Calculated properties

HSE06 hybrid DFT run on WPtGe [#129] finished: computed energy gap = 0.00 eV
GGA-PBEsol run on Ca3Se2Te [P-3m1], at 2 GPa finished: computed energy gap = 1.22 eV
HSEsol run on BaCdIn3 [#107] finished: computed energy gap = 0.00 eV
HSE12s run on CaMg3Se4 [#8], -2.4% uniaxial strain along [010] finished: computed energy gap = 3.54 eV
HSEsol run on Si2SnGe [#9], +2% uniaxial strain along [001] finished: computed energy gap = 0.91 eV
HISS+SOC run on Hf2SnS5Te [#1] finished: computed energy gap = 1.12 eV
HSE06 hybrid DFT run on Al3PAsSb [#21] finished: computed energy gap = 1.52 eV
GGA-PBEsol run on LaLuY2O6 [#6], +1% uniaxial strain along [100], other dimensions held finished: computed energy gap = 3.94 eV
HSE06 hybrid DFT run on Sr2MgSb2 [#36] finished: computed energy gap = 1.41 eV
HSE06 hybrid DFT run on BaCa4Cd [#123], -1.5% biaxial strain in the (001) plane finished: computed energy gap = 0.00 eV
WC run on digallium pentatelluride [#87] finished: computed energy gap = 0.97 eV; vs experiment: Ga2Te5 (I4/m): smallest direct gap = 1.36 eV (film, optical absorption corrected for scattering)
HSE06 hybrid DFT run on SrCaZrPbO6 [#146] finished: computed energy gap = 3.93 eV
r2SCAN meta-GGA run on CsRb2InBr3Cl [#6] finished: computed energy gap = 3.61 eV
TASK run on antifluorite dimagnesium silicide finished: computed energy gap = 0.77 eV; vs experiment: band gap = 0.77 eV (antifluorite, 0 K, indirect)
HSE12s run on MoRh [#123] finished: computed energy gap = 0.00 eV; vs experiment: MoRh (phase not stated): band gap = 0 eV (a metal, no gap)
CAM-B3LYP+SOC run on KLaTi2O6 [C2/m], +2% uniaxial strain along [010], other dimensions held finished: computed energy gap = 8.25 eV
GGA-PBEsol run on rhombohedral lanthanum gallium oxide, +2.4% biaxial strain in the (0001) plane finished: computed energy gap = 3.25 eV; vs experiment: unstrained LaGaO3 (orthorhombic perovskite, Pnma): band gap = 4.4 eV
GGA-PBEsol run on SrCa2S3 [#164] finished: computed energy gap = 2.17 eV
HSE06 hybrid DFT run on calcium hexafluoroplumbate(IV) [#225], at 8 GPa finished: computed energy gap = 6.55 eV
r2SCAN meta-GGA run on Cu2PbSe2Te [Imm2] finished: computed energy gap = 0.00 eV
HSE12 run on Li5AgCu4 [#65], -2.25% uniaxial strain along [100] finished: computed energy gap = 0.00 eV
r2SCAN meta-GGA run on NaLuSb2O6 [#146], on the lattice of NaLuBi2O6 finished: computed energy gap = 2.00 eV
HISS+SOC run on LaY2Sn [P4mm] finished: computed energy gap = 0.00 eV
B3PW91 run on GeSi2 [P-3m1] finished: computed energy gap = 1.59 eV
PBE0 run on InGa3P3Sb [Pm], +6.75% shear strain between [010] and [100] finished: computed energy gap = 1.11 eV
DD-PBE0 run on CaCdHf2O6 [#44] finished: computed energy gap = 4.98 eV
HSE06 hybrid DFT run on AlPS2TeSe [P1] finished: computed energy gap = 1.98 eV
HSE06 hybrid DFT run on NaFeO6Cl [P312] finished: computed energy gap = 2.98 eV
DD-r2SCANH run on Li2MgCdAs2 [#115] finished: computed energy gap = 1.78 eV
HSE06 hybrid DFT run on Be2Ta [#191] finished: computed energy gap = 0.00 eV
HSE06 hybrid DFT run on Ag2ZnGa2 [#164] finished: computed energy gap = 0.00 eV
sX-LDA run on BaCaAu2Ag2 [#164] finished: computed energy gap = 0.00 eV